DFT results

hexagonal VCu2 intermetallic in P6/mmm, no. 191 by HSE06 hybrid DFT -> theoretical electronic band gap 0.00 eV
tetragonal zirconium niobium gold nitride (Zr2NbAuN) in P4/mmm, no. 123 by MACE-MPA-0 (machine-learned potential) -> single-crystal elastic constant C44 55.82 GPa, Hill-averaged Poisson ratio 0.326, longitudinal acoustic velocity (polycrystalline average) 5.065 km/s, vt (polycrystal) 2.575 km/s, ΘD (elastic) 335.9 K
KN3 in R-3m, +4.5% shear strain between [1-100] and [11-20] by r2SCAN meta-GGA (remark: without LO-TO splitting) -> highest Γ-point phonon frequency 2145 1/cm; vs observed: unstrained KN3 (I4/mcm): highest zone-centre phonon = 2002 cm⁻¹ (infrared)
delafossite CuYO2 in R-3m, no. 166, shear strain of +1.5% between the [11-20] and [1-100] directions by mBJ -> theoretical lowest direct bandgap 2.777 eV
trigonal titanium vanadium nitride (TiVN) in P3m1, no. 156 by DFT (PBEsol) -> single-crystal elastic constant C13 110.2 GPa, single-crystal elastic constant C33 457.7 GPa, single-crystal elastic constant C44 96.29 GPa, isotropically averaged Drude plasma energy 2.123 eV, in-plane Drude plasma frequency 2.018 eV, unscreened plasma frequency along c 2.321 eV
Zn2SbTe in P-6m2 by r²SCAN+SOC (remark: doubtful) -> mean carrier speed at the Fermi energy 8.262 10⁵ m/s
Hf3BN2 in Immm, -1.5% biaxial strain in the (001) plane by r2SCAN meta-GGA -> longest center-to-vertex distance in the B coordination polyhedron 2.317 Å, strain perpendicular to the (001) plane 0.809 %
tetragonal ZnBeGe2N4 in I-4, no. 82, at 4.5 GPa by DFT (PBEsol) -> theoretical electronic band gap 2.50 eV
orthorhombic Nb3Mo intermetallic in Cmcm, no. 63 by MACE-MPA-0 (machine-learned potential) -> V/N 17.5 Å³/atom
tetragonal Pd5Pt intermetallic in P4/mmm, no. 123 by EAM (force field) -> frequency of the lowest Γ-point optical mode (negative values denote imaginary frequencies) 61.38 1/cm
Mo5Nb3 in P4/mmm by MS-PBEl (remark: doubtful: it includes the strain energy of another functional's geometry) -> formation energy -0.12 eV atom⁻¹
trigonal rubidium lithium scandium arsenide (RbLi2ScAs2) in P-3m1, no. 164 by DFT (PBEsol) -> V/N 22.0 Å³/atom
tetragonal PdNi2Al intermetallic in P4/mmm, no. 123, ε = -1.5% along [001], all other strain components zero by r2SCAN meta-GGA -> total magnetic moment per atom 0.21 μ_B/atom
SrMgZnGa2 in I-4m2, at 4 GPa by HSE06 hybrid DFT -> V/N 20.9 Å³/atom
rhombohedral LaRhNiZn intermetallic in R3m, no. 160 by r2SCAN meta-GGA -> V/N 19.2 Å³/atom
HfRu2TiO8 in Cmmm by r2SCAN meta-GGA -> formation energy -2.30 eV atom⁻¹
tetragonal silver cadmium gallium telluride (AgCd2GaTe4) in I-42m, no. 121 by HSEsol+SOC -> theoretical lowest direct bandgap 0.982 eV
hexagonal NbPdGa intermetallic in P6_3/mmc, no. 194 by HSE06 hybrid DFT -> formation energy -0.54 eV atom⁻¹
hexagonal GdTmIn intermetallic in P6_3/mmc, no. 194 by DFT (PBEsol) (remark: doubtful: the run may have ended in a false, metastable or unconverged electronic or spin state) -> alloy formation enthalpy from the P63/mmc parent compounds Tm2In and Gd2In -32.34 meV per atom
monoclinic sodium indium gallium bromide (NaIn2GaBr4) in P2/m, no. 10 by DFT (PBEsol) -> V/N 30.8 Å³/atom
monoclinic ordered MgBiAs0.5P0.5 in C2, no. 5 by DFT (PBEsol) (remark: doubtful: the gap is so narrow that the bands may be inverted) -> electron band mass 0.09 m0
hexagonal-diamond Ge, ε = +3% along [1-100], all other strain components zero by GFN1-xTB (tight binding) -> strain energy per atom 7.616 meV per atom, uniaxial stress σ (positive in tension) 3.249 GPa
tetragonal CaCd2Ag2 intermetallic in I4/mmm, no. 139, using the CaAu2Ag2 cell parameters by optB88-vdW -> N(E) within ~0.2 eV of EF 0.465 states/eV per atom
tetragonal Hf2WNi intermetallic in P4/mmm, no. 123, using the Ti2WNi cell parameters by DFT (PBEsol) (remark: without LO-TO splitting) -> highest Γ-point phonon frequency 222 1/cm